Computed values

Compound & Symmetry & System & Functional & Remark & Top optical phonon [cm⁻¹] & measured \\
\hline
PdAuAl$_2$ & No. 164 & - & MACE-MPA-0 (machine-learned potential) & without LO-TO splitting & 234 & - \\
MnAl$_2$Pb & No. 194 & - & MACE-MPA-0 (machine-learned potential) & without LO-TO splitting & 295 & - \\
Al$_4$N$_3$P & No. 38 & - & PET-OMat-S (machine-learned potential) & without LO-TO splitting & 649 & - \\
NbRhAl$_5$ & No. 123 & - & PET-OMAD-S (machine-learned potential) & without LO-TO splitting & 361 & - \\
Ag$_3$BiO$_4$ & No. 121 & - & PET-OMat-S (machine-learned potential) & without LO-TO splitting & 467 & - \\
Ba$_6$SiGeO$_2$ & No. 123 & - & SevenNet-l3i5 (machine-learned potential) & without LO-TO splitting & 254 & - \\
BaLa$_2$Pt & No. 166 & - & HSE06 hybrid DFT & without LO-TO splitting & 118 & - \\
36H-silicon carbide & No. 156 & +1% (0001) biaxial strain, out-of-plane dimension fixed & DFT (PBEsol) & without LO-TO splitting & 936 & unstrained SiC (3C (zinc blende), F-43m): highest zone-centre phonon 797.5 cm⁻¹ (292 K, FTIR reflectance) \\
C6H7NO3 & P21/m & at 3 GPa & rVV10 & without LO-TO splitting & 3188 & - \\
C$_5$H$_5$N$_3$O & No. 2 & at a pressure of 8 GPa & HSE06+D3(BJ) & without LO-TO splitting & 3610 & - \\
ordered Ta$_{0.5}$Nb$_{0.5}$As & No. 44 & - & PET-OMat-S (machine-learned potential) & without LO-TO splitting & 271 & - \\
V$_2$Al & No. 63 & - & HSEsol & without LO-TO splitting & 400 & - \\